{"formula": "CsYCdTe3", "sg": "Cmcm", "xc": "r2SCAN+rVV10", "volume [Å³/atom]": 37.0}
{"formula": "RbPbI3", "sg": "Pnma", "xc": "r2SCAN+rVV10", "volume [Å³/atom]": 42.3}
{"formula": "ScOsP", "sg": "Pnma", "xc": "DFT (r2SCAN)", "volume [Å³/atom]": 15.1}
{"formula": "SrGaAl", "sg": "P6_3/mmc", "xc": "DFT (r2SCAN)", "volume [Å³/atom]": 26.7}
{"formula": "Heusler Ru2MnGa", "xc": "DFT (r2SCAN)", "volume [Å³/atom]": 13.2}
{"formula": "Fe2GeO4", "sg": "Fd-3m", "xc": "r2SCAN+U", "volume [Å³/atom]": 10.7, "experiment": "volume = 10.63 Å³/atom (diffraction)"}
{"formula": "Cd3O2S", "sg": "Cmcm", "xc": "hybrid DFT (HSE06)", "volume [Å³/atom]": 18.1}
{"formula": "ScSiTe3", "sg": "R-3", "xc": "r2SCAN+rVV10", "volume [Å³/atom]": 30.5}
{"formula": "CsAu2Cd2", "sg": "I4/mmm", "xc": "r2SCAN+rVV10", "volume [Å³/atom]": 27.0}
{"formula": "Sc4CI4Cl", "sg": "C2/m", "xc": "r2SCAN+rVV10", "volume [Å³/atom]": 26.1}
{"formula": "(HF)(NF3)", "sg": "Cmc21", "xc": "r2SCAN+D3", "volume [Å³/atom]": 12.3}
{"formula": "Ti6CuGe", "sg": "Pm-3", "xc": "DFT (r2SCAN)", "volume [Å³/atom]": 15.6}